Simulation summary

[SevenNet-l3i5 (machine-learned potential)] tetragonal Ba2 O6 Sn1 Ta1 (space group P4/mmm), (001) biaxial strain, ε = +3.6%: atomic volume = 15.6 Å3/atom
[PET-OMAD-S (machine-learned potential)] hexagonal WO3 (space group P6/mmm): atomic volume = 15.0 Å3/atom [experimental value: volume 14.99 Å³/atom (diffraction)]